Computed values

DFT-PBE gives BiPO4 [Pbcn, No. 60] a calculated smallest direct gap of 3.330 eV.
RPBE predicts that Ta2Cr3NbC6 [Pmmm, No. 47] (+1.5% uniaxial strain along [010]) has a density of states within about 0.4 eV of the Fermi level of 0.508 states/eV per atom, a spin polarisation near the Fermi level of 37.99 % and a largest spin moment on one atom of 2.077 μB.
GW (G0W0 from PBE) gives C [Fd-3m] (+3% uniaxial strain along [001]) a calculated band gap of 5.1 eV. In the lab, unstrained C (diamond, Fd-3m) shows a band gap of 5.5 eV (bulk).
DFT-PBE gives Hf2TiNbN4 [Cmmm] a density of states within about 0.2 eV of the Fermi level of 0.405 states/eV per atom.
DFT-HSE06 gives ordered Hf0.25Zr0.5Ti0.25Se2 [P-42m, No. 111] a calculated band gap of 1.0 eV.
PBE+rVV10L predicts that GeSb2Se2Te2 [R3m, No. 160] has a formation energy of -0.2 eV per atom.
MACE-MPA-0 (machine-learned potential) gives TiVO4 [Cm, No. 8] (+2.4% biaxial strain in the (010) plane) a volume of 13 Å³ per atom.
DFT-PBE predicts that LiMnF4 [I4_1/amd, No. 141] (remark: not the ground state) has a volume of 12 Å³ per atom.
DFT-PBEsol predicts that Ba2CoCuO6 [P-3m1, No. 164] (remark: doubtful) has a volume of 13 Å³ per atom.
mBJ gives Sr4ZrHf3O12 [Pmmm] (at 2 GPa) (remark: doubtful) a hole mass (harmonic mean over directions) of 1.470 m_e.
DFT-PBEsol predicts that Ni2GaAs [Pmc2_1, No. 26] (+2% biaxial strain in the (001) plane) has a volume of 13 Å³ per atom.
DFT-PBEsol predicts that CsRbAgAuCl6 [F-43m] has a formation energy of -1.1 eV per atom.
SevenNet-l3i5 (machine-learned potential) gives Pd5NiGe3 [Amm2, No. 38] a volume of 15 Å³ per atom.
PET-OMAD-S+D3(BJ) (machine-learned potential) predicts that 6H-SiC (+1.5% biaxial strain in the (0001) plane) has a volume of 10 Å³ per atom. When unstrained SiC (6-layer polytype, P63mc) is measured, the volume is 10.36 Å³/atom (diffraction).
PW91 gives TiO2 [P3_221, No. 154] (+0.8% biaxial strain in the (0001) plane) a volume of 20 Å³ per atom. In the lab, unstrained TiO2 (P42/mnm) shows a volume of 10.38 Å³/atom (diffraction).
HSE06@PBE gives LuOI [P4/nmm, No. 129] a calculated band gap of 4.2 eV.
DFT-r2SCAN gives Ba2Au2CS [P-6m2, No. 187] a formation energy of -0.3 eV per atom.
DFT (LDA) predicts that FeB-type HfSi (+4.5% shear strain between [010] and [100]) has a mean distance to the nearest neighbour of 2.514 Å, a shortest distance from Si to its first shell of neighbours of 2.415 Å and a longest distance from Si to its first shell of neighbours of 2.850 Å.
PBE+D3(BJ) predicts that ordered SnS0.2SeTe0.8 [P3m1, No. 156] (on the lattice of Pt5SSe5Te4) (remark: doubtful: the average over energy may be far from the value at the Fermi level itself, and can even change the other way) has a density of states within about 0.4 eV of the Fermi level of 0.357 states/eV per atom.
PBE+D3(BJ) gives TaPtS4 [P2/m, No. 10] a volume of 19 Å³ per atom.
PBE+D3(BJ) gives KAgGeF6 [F-43m, No. 216] (on the lattice of KAgSiF6) a calculated smallest direct gap of 1.915 eV.
GFN1-xTB (tight binding) gives GaP [P6_3mc, No. 186] (on the lattice of InP) a shear modulus (Hill average) of 28.48 GPa, a Young's modulus (Hill average) of 64.51 GPa, an elastic constant C11 of 71.16 GPa, an elastic constant C12 of 11.92 GPa, an elastic constant C13 of 7.15 GPa and an elastic constant C33 of 68.95 GPa. Experiment gives unstrained GaP (F-43m) a shear modulus of 56 GPa (polycrystal, 298 K) and a Young's modulus of 140 GPa.
DFT-PBE gives Ag2MgHfSe4 [P-3m1, No. 164] a density of states within about 0.2 eV of the Fermi level of 0.465 states/eV per atom.
PET-OMat-S (machine-learned potential) gives Sr2TiNbO6 [P4/mmm, No. 123] (-3% biaxial strain in the (001) plane) a volume of 12 Å³ per atom.